DFT results

crystal; symmetry; method; formation energy from the elements [eV/atom]; experiment
α-KHF2; I4/mcm; vdW-DF-cx; -2.34; formation enthalpy = -927.7 kJ/mol (298.15 K)
GaInO3 II; -; B3LYP; -1.84; -
InBa3S4Cl; I4/mcm; r²SCAN+rVV10; -2.14; -
skutterudite RhSb3; -; SCAN; -0.47; formation enthalpy = -140 kJ/mol (give or take 0.022, by direct synthesis calorimetry)